compound; symmetry; system; measured; theory; remark; result
trigonal Al3In5N8; P3m1, no. 156; biaxially strained by -0.8% in the (0001) plane; -; DFT (PBE); -; electron effective mass 0.08 m_e
monoclinic SbGa7PAs7; Cm, no. 8; -; -; PBE+D4; -; volume 23.2 Å³/atom
tetragonal MoLaCsO5; P4/nmm, no. 129; -; -; HSE06@PBE; -; computed smallest direct gap 4.995 eV
La2ScGaO6; P4/mmm; -; -; DFT (PBEsol); -; volume 12.3 Å³/atom
hexagonal Ti5HfN6; P-6m2, no. 187; -; -; DFT (PBE); -; "density 6.946 g/cm³; mean distance to the nearest neighbour 2.149 Å; lattice constant a 2.984 Å; lattice constant c 15.56 Å; mean distance from the Ti site to its 6 nearest neighbours 2.144 Å"
rock-salt HfC; Fm-3m; -; shear modulus = 186 GPa (average shear modulus), Young's modulus = 424 GPa (rock salt), C11 = 500 GPa (B1 NaCl, 298 K), C12 = 114 GPa (B1 NaCl, 298 K), C44 = 180 GPa (B1 NaCl, 298 K); optB88-vdW; -; "density of states within about 0.2 eV of the Fermi level 0.135 states/eV per atom; shear modulus (Hill average) 188.3 GPa; Young's modulus (Hill average) 448.4 GPa; elastic constant C11 513.8 GPa; elastic constant C12 105.0 GPa; elastic constant C44 178.3 GPa"
LuGaAl2O6; R3; +2.4% biaxial strain in the (10-10) plane; -; DFT (PBE); -; volume 10.5 Å³/atom
cubic ZnCd3S4; P-43m, no. 215; -; -; DFT (PBEsol); without LO-TO splitting; highest zone-center phonon 298 cm-1
KTiS2; R-3m; +3% biaxial strain in the (11-20) plane, other dimensions held; -; DFT (PBE); -; "mean distance to the nearest neighbour 2.700 Å; shortest distance from S to its first shell of neighbours 2.537 Å; longest distance from S to its first shell of neighbours 2.574 Å"
orthorhombic osmium diboride; Pmmn, no. 59; -; volume = 9.18 Å³/atom (diffraction); DFT (r2SCAN); -; volume 9.2 Å³/atom
Fe; Fm-3m; -; "Fe (Im-3m): longitudinal speed of sound = 6 km/s (298 K, isotropic average from elastic moduli), transverse speed of sound = 3.26 km/s (polycrystal), Debye temperature = 472 K (single crystal, from elastic constants, from low-temperature single-crystal elastic constants); Fe (α): Poisson's ratio = 0.29 (298 K, isotropic solid)"; SCAN; doubtful; "elastic constant C44 285.8 GPa; Poisson's ratio (Hill average) 0.264; longitudinal speed of sound in a polycrystal 7.986 km/s; transverse speed of sound in a polycrystal 4.520 km/s; elastic Debye temperature 699.2 K"
WSSe; -; ultrathin sheet, in-plane ε_xx = ε_yy = +1.6%; -; DFT-LDA; -; lowest optical phonon at the zone centre (negative if imaginary) 203.2 cm⁻¹
orthorhombic Al4AsSb3; Cmmm, no. 65; pressure: 2 GPa; -; PET-OMat-S (machine-learned potential); -; volume 20.7 Å³/atom
orthorhombic manganic phosphate; Cmcm, no. 63; ε_biax = +2% in the (001) plane, all other strains zero; -; DFT (PBE); -; magnetic moment 0.67 μB/atom
rhombohedral In3TiO6; R3, no. 146; -; -; PBE+U; -; "density of states within about 0.2 eV of the Fermi level 0.254 states/eV per atom; spin polarisation near the Fermi level 73.41 %; largest spin moment on one atom 0.483 μB"
trigonal Al2Nb3Hf3C4; P-3m1, no. 164; -; -; DFT-LDA; -; density of states within about 0.4 eV of the Fermi level 0.321 states/eV per atom